Calculated properties

Q: What does r²SCAN give for cubic antiperovskite Mg₃NAs (pressure: 10 GPa)?
A: The volume is 14 Å³/atom.

Task: estimate the MACE-MPA-0 (machine-learned potential) result for monoclinic AgGaSeTe (space group Cc, no. 9) (pressure: 6 GPa) (remark: doubtful: this method may have relaxed the cell to another structure than the given one).
Answer: volume 25 Å³/atom

Q: What does GGA-PBEsol give for cubic ScHfAl₄ (space group F4̄3m, no. 216)?
A: The volume is 17 Å³/atom.

Task: estimate the HISS result for rocksalt indium arsenide (space group Fm3̄m, no. 225) (uniaxial strain ∥ [110]: -4.5%).
Answer: volume 22 Å³/atom
As measured, unstrained InAs (F-43m) has a volume of 27.79 Å³/atom (diffraction).

Task: estimate the r²SCAN result for SrSc2Se4 (space group Fd-3m).
Answer: volume 29 Å³/atom

Task: estimate the r2SCAN+D3(BJ) result for orthorhombic CaSiPAs (space group I2₁2₁2₁, no. 24).
Answer: volume 22 Å³/atom

Task: estimate the r2SCAN+SOC result for wolframite-type scandium tantalate (uniaxial strain ∥ [010]: -3%).
Answer: volume 11 Å³/atom

Q: What does HSE06 give for cubic YWF₆ (space group Fm3̄m, no. 225)?
A: The volume is 19 Å³/atom.

Task: estimate the vdW-DF2 result for Sb4Se4TeS (space group P2/m) (-1.5% biaxial strain in the (001) plane).
Answer: volume 31 Å³/atom

Q: What does PET-OMat-S (machine-learned potential) give for orthorhombic InAl₃P₃As (space group Amm2, no. 38) (pressure: 2 GPa)?
A: The volume is 22 Å³/atom.

Q: What does HSE12s give for monoclinic Zr₂MoCN (space group C2, no. 5)?
A: The volume is 13 Å³/atom.

Task: estimate the SOGGA result for orthorhombic ordered CdS₀.₇₅Se₀.₂₅ (space group Pmm2, no. 25).
Answer: volume 25 Å³/atom

Q: What does PET-MAD-S 1.6 (machine-learned potential) give for RbAuH2 (space group R-3m) (remark: doubtful: it relaxed to a cell whose proportions differ from the given one's by over 8%)?
A: The volume is 24 Å³/atom.

Task: estimate the GGA-PBEsol result for chalcopyrite CuTlSe₂.
Answer: volume 25 Å³/atom
In experiments on CuTlSe2 (I-42d), the volume is 24.81 Å³/atom (diffraction).

Task: estimate the HSE06 result for MnO (space group Cmc21).
Answer: volume 13 Å³/atom
Experimentally, MnO (Fm-3m) has a volume of 10.97 Å³/atom (diffraction).

Q: What does MACE-MPA-0 (machine-learned potential) give for SrPbF6 (space group R-3)?
A: The volume is 15 Å³/atom.
In the lab, SrPbF6 (P42/mmc) shows a volume of 15.20 Å³/atom (diffraction).

Q: What does GGA-PBEsol give for CuAu-ordered GaAlAs2 (space group P-4m2) (-0.75% biaxial strain in the (100) plane)?
A: The volume is 23 Å³/atom.

Task: estimate the PET-MAD-S 1.6 (machine-learned potential) result for trigonal NbSi₅C₆ (space group P3m1, no. 156).
Answer: volume 11 Å³/atom

Q: What does r²SCAN give for tetragonal ScGa₃Al₂N₆ (space group P4̄m2, no. 115)?
A: The volume is 12 Å³/atom.

Task: estimate the HSE06 result for SnPbSeTe (space group Pmm2).
Answer: volume 32 Å³/atom

Q: What does r²SCAN give for cubic AuCuSi (space group F4̄3m, no. 216)?
A: The volume is 16 Å³/atom.

Task: estimate the PET-OMAD-S+D3(BJ) (machine-learned potential) result for rhombohedral ZrOHI (space group R3̄m, no. 166) (pressure: 4 GPa).
Answer: volume 14 Å³/atom

Task: estimate the PBEsol0+SOC result for rhombohedral Cd₂Hg₂SeTe₃ (space group R3m, no. 160).
Answer: volume 32 Å³/atom

Task: estimate the MS2 result for cubic NbOsP (space group F4̄3m, no. 216).
Answer: volume 17 Å³/atom